Computed values

the molybdenum niobium sulfide Mo3NbS8 (P-6m2, No. 187) was studied in r2SCAN+rVV10, where its DOS near EF (about ±0.4 eV) equals 0.194 states/eV per atom.
the niobium titanium nitride Nb3Ti2N5 (I4/mmm, No. 139) was studied in PBE, where its mean atomic volume equals 10.4 Å³ per atom.
the magnesium hafnium oxide MgHfO3 (R-3, No. 148) was studied in PBE (remark: doubtful), where its directional harmonic mean hole mass ⟨1/mh*⟩⁻¹ equals 2.442 m₀.
the indium gallium selenide InGaSe2 (P-3m1, No. 164) was studied in optB88-vdW, where its theoretical lowest direct band-gap energy E_dir equals 0.169 eV.
Within PBEsol, HfSiC2 (P6_3mc, No. 186) (+0.5% biaxial strain in the (10-10) plane) is found to have a theoretical lowest direct band-gap energy E_dir of 1.016 eV.
Within PBEsol, a two-dimensional crystal of Mo2S3Se (-1.5% uniaxial strain along a shortest lattice vector) (remark: doubtful) is found to have an E_vac − E_CBM of 3.82 eV.
Within PBEsol, anatase-type SnO2 (I4_1/amd, No. 141) is found to have a ρ_calc of 6.069 g/cm3, an average nearest-neighbor distance of 2.063 Å, a lattice parameter a of 4.012 Å, a lattice parameter c of 10.25 Å and an average of the 5 shortest interatomic distances from the Sn site of 2.066 Å. When SnO2 (tetragonal, P42/mnm) is measured, the density is 6950 kg/m³ (293 K).
Within revPBE+D3, MgHg2SeTe2 (P3m1) is found to have a minimum optical phonon frequency ω_min at the Γ point (imaginary modes negative) of 12.59 cm⁻¹.
A sheet of PbSb2Te4 was studied in PBEsol, where its IP equals 5.06 eV.
Within PET-OMAD-S (machine-learned potential), Ti4CN3 (P4/mmm) (-1% uniaxial strain along [001]) is found to have an elastic strain energy of 1.579 meV/atom and a tension-positive uniaxial stress of -5.549 GPa.
Within PBEsol, the chromium iron carbide Cr2Fe2C (P4/mmm, No. 123) (remark: doubtful: the average over energy may be far from the value at the Fermi level itself, and can even change the other way) is found to have a DOS near EF (about ±0.2 eV) of 0.885 states/eV per atom.
Within vdW-DF-cx, FeNiC2O6 (R-3, No. 148) (remark: not the ground state; doubtful: it includes the strain energy of another functional's geometry) is found to have an E_form of -1.34 eV per atom.
Within MACE-MPA-0+D3(BJ) (machine-learned potential), the copper aluminum titanium oxide CuAlTi2O6 (R3, No. 146) (-3% uniaxial strain along [1-100], other dimensions held) is found to have a minimum optical phonon frequency ω_min at the Γ point (imaginary modes negative) of 89.05 cm⁻¹.
Within PBE+U, the gadolinium iron germanide Gd3Fe4Ge4 (Immm, No. 71) is found to have a largest local spin magnetic moment μ_spin of 6.970 Bohr magnetons.
Within PBEsol, beta-SiC is found to have a mean atomic volume of 10.3 Å³ per atom. In the lab, SiC (F-43m) shows a volume of 10.35 Å³/atom (diffraction).
the barium strontium fluoride BaSrF4 (P4/mmm, No. 123) was studied in HSE06, where its theoretical energy gap equals 8.41 eV.
Within MACE-MPA-0 (machine-learned potential), AlB3N2Sb2 (R3m, No. 160) (remark: doubtful: it relaxed to a cell whose proportions differ from the given one's by over 8%) is found to have a mean atomic volume of 13.1 Å³ per atom.
CuPt-ordered Ga2PAs (R3m) (+2% uniaxial strain along [11-20], other dimensions held) was studied in PBE, where its average nearest-neighbor distance equals 2.418 Å, its shortest As–neighbor distance in the first coordination shell equals 2.462 Å and its largest As–ligand distance in the first coordination shell equals 2.493 Å.
Within SCAN, Pb2SSe (R-3m, No. 166) is found to have a theoretical lowest direct band-gap energy E_dir of 0.484 eV. Experimentally, PbS0.5Se0.5 (alloy, Fm-3m) has a band gap of 0.33 eV (300 K).
Within PBE+D3(BJ), TaMoS2Se2 (P3m1) (remark: doubtful) is found to have a DOS near EF (about ±0.4 eV) of 0.343 states/eV per atom.
Within PBEsol, Al4SbAs3 (P-43m, No. 215) is found to have a CBM effective mass of 0.15 m₀.
Within r2SCAN, W2Ti2C3Si (P-3m1, No. 164) (+2.4% shear strain between [11-20] and [1-100]) is found to have a DOS near EF (about ±0.4 eV) of 0.381 states/eV per atom, an elastic strain energy of 2.549 meV/atom and a shear stress of 3.078 GPa.
Within GFN1-xTB (tight binding), a two-dimensional crystal of tungsten molybdenum selenide WMoSe4 (+2.25% uniaxial strain in its plane, at right angles to a shortest lattice vector, other dimensions held) is found to have an elastic strain energy of 4.371 meV/atom and a uniaxial membrane stress (negative in compression) of 1.900 N/m.
scheelite-type YAsO4 (I41/a) was studied in PBEsol, where its ρ_calc equals 5.444 g/cm3, its average nearest-neighbor distance equals 1.820 Å, its lattice parameter a equals 4.996 Å and its lattice parameter c equals 11.14 Å. Experiment gives YAsO4 (I41/a) a = 4.982, c = 11.207 Å (single crystal, single-crystal X-ray diffraction). Experiment gives YAsO4 (chernovite, I41/amd) a density of 4.866 g/cm³ (single crystal, calculated from X-ray cell).
Within PBE+D3(BJ), HfPt2Se6 (P-3m1) (remark: without LO-TO splitting) is found to have a highest-frequency Γ mode without LO–TO splitting of 230 cm⁻¹.
Within PBE+D3(BJ), Sn2ZrS3Se3 (P3m1, No. 156) is found to have a mean atomic volume of 23.7 Å³ per atom.
Bi (P6_3/mmc, No. 194) was studied in LDA, where its DOS near EF (about ±0.4 eV) equals 0.612 states/eV per atom, its total energy with respect to the R-3m structure equals 111.5 meV/atom, its direction-averaged Drude plasma frequency equals 9.403 eV, its basal-plane Drude plasma energy ħω_p equals 9.537 eV, its Drude plasma frequency for light polarized along c equals 9.131 eV and its ρ × λ (directional average) equals 7.473 10⁻¹⁶ Ω m².
Within PET-MAD-S 1.6 (machine-learned potential), Ni2SeS (P-6m2, No. 187) is found to have a mean atomic volume of 14.2 Å³ per atom.
Within PBEsol, the gallium aluminum phosphide Ga3AlP4 (Cm, No. 8) (-2% biaxial strain in the (010) plane) is found to have a directional harmonic mean hole mass ⟨1/mh*⟩⁻¹ of 0.267 m₀, an elastic strain energy of 9.646 meV/atom and a mean in-plane stress σ∥ (positive = tensile) of -3.776 GPa.
PbSnCO (P3m1, No. 156) was studied in LDA (remark: doubtful: it includes the strain energy of another functional's geometry), where its E_form equals 0.02 eV per atom.
Within PBE+D3(BJ), Hf2TiS3Se3 (P3m1) is found to have a lattice parameter a of 3.591 Å, a lattice parameter c of 17.51 Å, a ρ_calc of 6.264 g/cm3, an average nearest-neighbor distance of 2.539 Å, a shortest Ti–neighbor distance in the first coordination shell of 2.433 Å and a largest Ti–ligand distance in the first coordination shell of 2.594 Å.
Within PBEsol, 4H-Ge (+3% biaxial strain in the (0001) plane) is found to have a lattice parameter a of 4.136 Å, a lattice parameter c of 13.02 Å, a ρ_calc of 5.003 g/cm3, an average nearest-neighbor distance of 2.478 Å, a shortest Ge–neighbor distance in the first coordination shell of 2.463 Å and a largest Ge–ligand distance in the first coordination shell of 2.511 Å. In the lab, unstrained Ge (4-layer polytype, P63/mmc) shows a = 3.99, c = 13.107 Å (powder X-ray diffraction refinement). In the lab, unstrained Ge (cubic, Fd-3m) shows a density of 5.33 g/cm³ (298 K).